* InSnGaF6 in P3: rVV10 elastic Debye temperature 198.9 K
* CsKMgSe2 in I-4m2: vdW-DF3-opt2 calculated band gap 1.51 eV
* In3GaAlP5 in Cm, pressurized to 2 GPa: DFT (r2SCAN) static dielectric constant 11.5
* BaSeI in Immm: DFT (r2SCAN) (remark: doubtful) hole mass (harmonic mean over directions) 2.458 m_e
* fluorite-type lead fluoride: DFT (PBEsol) volume 17.1 Å³/atom [measured: volume 18.02 Å³/atom (diffraction)]
* Sr4PtAu in P4/mmm: DFT (LDA) density of states within about 0.2 eV of the Fermi level 0.621 states/eV per atom
* NbTiC2 in P4/mmm, on the lattice of ZrTiC2: DFT (r2SCAN) mean distance to the nearest neighbour 2.264 Å, mean distance from the Nb site to its 6 nearest neighbours 2.271 Å
* CsMgZnBO3Br2 in R3: PBE0 volume 25.4 Å³/atom
* hexagonal diamond (carbon), 2H diamond input geometry: r2SCAN+rVV10 (remark: without LO-TO splitting) highest zone-center phonon 1329 cm-1 [measured: C (diamond, Fd-3m): highest zone-centre phonon 1332 cm⁻¹ (single crystal, T2g, Raman)]
* TaTiMo2P4 in Amm2: DFT (PBEsol) formation energy -0.94 eV/atom
* GaSe in C2/m: r2SCAN+rVV10 volume 24.9 Å³/atom [measured: GaSe (P63/mmc): volume 24.13 Å³/atom (diffraction)]
* MgZnO2 in Pmc2_1: DFT (PBEsol) calculated band gap 2.03 eV [measured: Mg0.5Zn0.5O (alloy): band gap 4.5 eV (film)]
* Cd4Zn2SeS3Te2 in C2: DFT (r2SCAN) (remark: doubtful) hole mass (harmonic mean over directions) 0.602 m_e
* FeAgO4 in I-4: MACE-MPA-0 (machine-learned potential) bulk modulus 26 GPa
* BaSrPt2O6 in Amm2: DFT (r2SCAN) calculated band gap 1.22 eV
* TaW2Ga in P4/mmm, on the lattice of TaV2Ga: hybrid DFT (HSE06) density of states within about 0.2 eV of the Fermi level 0.502 states/eV per atom, mean Fermi velocity 4.286 10⁵ m/s
* TaRh2 in Cmcm: AM05 density of states within about 0.2 eV of the Fermi level 0.665 states/eV per atom
* Mg6Al2N in Fm-3m: hybrid DFT (HSE06) calculated band gap 0.00 eV
* wolframite nickel tungstate, +2% biaxial strain in (001), no Poisson relaxation: DFT (r2SCAN) (remark: not the ground state) largest spin moment on one atom 1.695 μB, energy relative to the unstrained cell 9.702 meV/atom, mean in-plane stress, positive in tension 6.952 GPa [measured: unstrained NiWO4 (P2/c): ordered moment 2.25 μB (single crystal, for Ni, single-crystal neutron diffraction)]
* tungsten(III) oxide in P6_3/mmc: rVV10 volume 11.7 Å³/atom
* rock-salt magnesium selenide, +1.5% biaxial strain parallel to (110): DFT (LDA) volume 20.0 Å³/atom
* cubic scandium fluoride: DFT (PBEsol) highest zone-centre vibration of the computed cell 635.2 cm⁻¹
* Al2AsSb in Pmm2: DFT (PBEsol) electron effective mass 0.22 m_e
* FeRh2In in P4/mmm, pressurized to 3 GPa: DFT (PBEsol) magnetic moment 1.05 μB/atom
* Na2TlPSe4 in I-42m: evGW0@r2SCAN calculated smallest direct gap 3.499 eV
* AgZnSbO4 in I-4: MACE-MPA-0 (machine-learned potential) formation energy -1.13 eV/atom
* Mg3PdGa2Al3 in P-62m: SevenNet-0 (machine-learned potential) elastic constant C44 13.00 GPa, Poisson's ratio (Hill average) 0.405, longitudinal speed of sound in a polycrystal 4.644 km/s, transverse speed of sound in a polycrystal 1.854 km/s, elastic Debye temperature 236.6 K
* CsZnP in P6_3/mmc: DFT (PBEsol) volume 27.3 Å³/atom
* Ta2CO in P3m1: MACE-MPA-0 (machine-learned potential) formation energy -0.83 eV/atom
* AuCuGa2O4 in P-6m2: MACE-MPA-0 (machine-learned potential) shear modulus (Hill average) 45.69 GPa, Young's modulus (Hill average) 122.4 GPa, elastic constant C11 182.4 GPa, elastic constant C12 72.92 GPa, elastic constant C13 85.42 GPa, elastic constant C33 337.4 GPa
* NaO2F2 in C2/m: hybrid DFT (HSE06) lowest optical phonon at the zone centre (negative if imaginary) -56.72 cm⁻¹
* NaAlSbH in P6_3mc, using the NaAlAsH cell parameters: evGW0@r2SCAN calculated band gap 2.10 eV